Simulation summary

Task: estimate the rSCAN result for rhombohedral LaLuSbBi (R3m, No. 160).
Answer: DOS within ~0.2 eV of EF 0.120 states/eV per atom

Task: estimate the DFT-PBEsol result for cubic tantalum carbide.
Answer: DOS within ~0.2 eV of EF 0.310 states/eV per atom and mean Fermi speed 9.592 10⁵ m/s

Q: What does HISS+SOC give for orthorhombic intermetallic TiNb5NiPt (Pmm2, No. 25) (+1.5% biaxial strain in the (100) plane, other dimensions held)?
A: The DOS within ~0.2 eV of EF is 0.554 states/eV per atom.

Task: estimate the WC result for rhombohedral intermetallic Sr2PtNi3 (R-3m, No. 166).
Answer: DOS within ~0.2 eV of EF 0.857 states/eV per atom

Task: estimate the hybrid DFT (HSE06) result for monoclinic nickel palladium selenide (NiPd4Se) (C2/m, No. 12) (on the lattice of Pd4PtSe).
Answer: DOS within ~0.2 eV of EF 0.685 states/eV per atom

Measurements on K (Im-3m) find a shear modulus of 1.3 GPa (bcc), a Young's modulus of 3.53 GPa (bcc), a C11 of 4.16 GPa (6 K) and a C12 of 3.15 GPa (single crystal, 298 K).
Q: What does DFT (r2SCAN) give for K (Im-3m)?
A: The DOS within ~0.2 eV of EF is 0.701 states/eV per atom, the mean Fermi speed is 8.986 10⁵ m/s, the Hill-averaged shear modulus GH is 1.29 GPa, the VRH Young's modulus is 3.44 GPa, the elastic stiffness coefficient c11 is 3.97 GPa and the elastic stiffness coefficient c12 is 3.17 GPa.

Task: estimate the DFT (LDA) result for orthorhombic Hf3GeO (Cmcm, No. 63).
Answer: DOS within ~0.2 eV of EF 0.309 states/eV per atom

Measurements on unstrained V2O3 (R-3c) find an ordered moment of 1.2 μB (for V).
Q: What does optB88-vdW give for corundum-type vanadium sesquioxide (R-3c, No. 167) (+2.25% shear strain between [0001] and [11-20])?
A: The DOS within ~0.2 eV of EF is 0.880 states/eV per atom, the spin polarization near the Fermi level is 67.59 % and the largest atomic spin magnetic moment is 1.810 μ_B.